Calculated properties

SrLa2Ta2N6 (I4/mmm); GW (G0W0 from r²SCAN); calculated E_g^dir: 0.67 eV; calculated band gap including spin-orbit coupling: 0.66 eV; calculated smallest direct gap including spin–orbit coupling (SOC): 0.66 eV
hexagonal LaBr3 (P63/m), r2SCAN+rVV10 optimized structure; G0W0 from r²SCAN; calculated E_g^dir: 5.56 eV; vs experiment: band gap 5.9 eV
monoclinic Cu1 In1 S1 Se1 (Cc); GW (G0W0 from HSE06); calculated E_g^dir: 1.26 eV; calculated band gap including spin-orbit coupling: 1.26 eV; calculated smallest direct gap including spin–orbit coupling (SOC): 1.26 eV; vs experiment: Cu1 In1 S1 Se1 (I-42d): band gap 1.25 eV (powder, diffuse reflectance); Cu1 In1 S1 Se1 (alloy, I-42d): band gap 1.2 eV
tetragonal Ca2 O6 V1 W1 (I4/m); HSE06; calculated E_g^dir: 1.32 eV
tetragonal Cu1 Ga1 Hg2 Te4 (I-42m); GW (G0W0 from HSE06); calculated E_g^dir: 0.75 eV
tetragonal Cu1 F1 Se1 Sr1 (P4/nmm); GW (G0W0 from r²SCAN); calculated E_g^dir: 2.84 eV; calculated band gap including spin-orbit coupling: 2.80 eV; calculated smallest direct gap including spin–orbit coupling (SOC): 2.80 eV; vs experiment: Cu1 F1 Se1 Sr1 (P4/nmm): band gap 2.8 eV (film, UV-vis-NIR optical transmission), optical gap 2.8 eV (at an unstated temperature, by optical transmission, on a film)
hexagonal Ba10 Bi3 Sb3 (P-62m); r²SCAN+rVV10; calculated E_g^dir: 0.52 eV; calculated band gap including spin-orbit coupling: 0.41 eV
orthorhombic LaYO3 (Pnma); GW (G0W0 from r²SCAN); calculated E_g^dir: 6.93 eV; calculated band gap including spin-orbit coupling: 6.92 eV; calculated smallest direct gap including spin–orbit coupling (SOC): 6.93 eV
orthorhombic La1 Mg2 N4 Ta1 (Pmn21); GW (G0W0 from r²SCAN); calculated E_g^dir: 3.90 eV; calculated band gap including spin-orbit coupling: 3.64 eV; calculated smallest direct gap including spin–orbit coupling (SOC): 3.88 eV
orthorhombic FeTe2; GW (G0W0 from r²SCAN); calculated E_g^dir: 1.11 eV; quasi-particle pole strength at the valence band top: 0.75; QP renormalization factor Z_CBM: 0.67; calculated band gap including spin-orbit coupling: 0.60 eV; calculated smallest direct gap including spin–orbit coupling (SOC): 1.16 eV; vs experiment: band gap 0.35 eV (electrical transport)
trigonal Ba2 La3 Nb2 O15 Ti2 (P-3c1); HSE06; calculated E_g^dir: 0.62 eV
CeAcPa2O8 (I-4m2); HSE06; calculated E_g^dir: 1.80 eV
Na2Ca3BiO6 (C2/m); HSE06; calculated E_g^dir: 1.18 eV; calculated band gap including spin-orbit coupling: 1.10 eV
chalcopyrite CuGaS2 (I-42d), single point on the r2SCAN geometry; G0W0 from PBE; calculated E_g^dir: 2.08 eV; vs experiment: band gap 2.4 eV (chalcopyrite, direct)
monoclinic Cd1 Cu2 Ge1 S3 Se1 (Cm); GW (G0W0 from r²SCAN); calculated E_g^dir: 1.35 eV; calculated band gap including spin-orbit coupling: 1.35 eV; calculated smallest direct gap including spin–orbit coupling (SOC): 1.35 eV
monoclinic Cu2 Se2 Si1 Te2 Zn1 (C2); GW (G0W0 from r²SCAN); calculated E_g^dir: 1.41 eV; calculated band gap including spin-orbit coupling: 1.31 eV; calculated smallest direct gap including spin–orbit coupling (SOC): 1.31 eV